NiGa2Se4 [P-42m] | r2SCAN | volume: 23.6 Å^3/atom
CaGeIn$_{4}$O$_{8}$ [R3m] | rMS-RPBEl | volume: 14.4 Å^3/atom
BaSrHf2O6 [R3, #146], under an applied pressure of 2.5 GPa | PBEsol | volume: 14.8 Å^3/atom
zinc-blende beryllium monosulfide, -2% biaxial strain in the (111) plane | GAM | volume: 14.4 Å^3/atom
Bi$_{2}$STeF$_{2}$ [P3m1] | rVV10 | volume: 24.8 Å^3/atom
Ga$_{3}$AlP$_{2}$As$_{2}$ [R3m], +2% biaxial strain in the (11-20) plane | LDA | volume: 21.6 Å^3/atom
CaNiGeH [P4/nmm] | r2SCAN | volume: 15.3 Å^3/atom [expt.: volume = 15.52 Å³/atom (diffraction)]
BaSr$_{2}$ZnSi$_{2}$O$_{8}$ [P$\bar{3}$m1], -2.25% biaxial strain in the (11-20) plane | rigid-ion Morse (force field) | volume: 13.1 Å^3/atom
SnCSi$_{6}$ [P$\bar{4}$2m] | rSCAN | volume: 18.7 Å^3/atom
IrNi2ZnB [P4/mmm] | PET-OMat-S (machine-learned potential) | volume: 12.0 Å^3/atom
YPd$_{2}$ZnGa$_{2}$ [P$\bar{3}$m1] | r2SCAN-L | volume: 17.7 Å^3/atom
cinnabar-phase cadmium(II) telluride, +1% uniaxial strain along [1-100] | Stillinger-Weber (force field) | volume: 32.6 Å^3/atom [expt.: unstrained CdTe (F-43m): volume = 34.01 Å³/atom (diffraction)]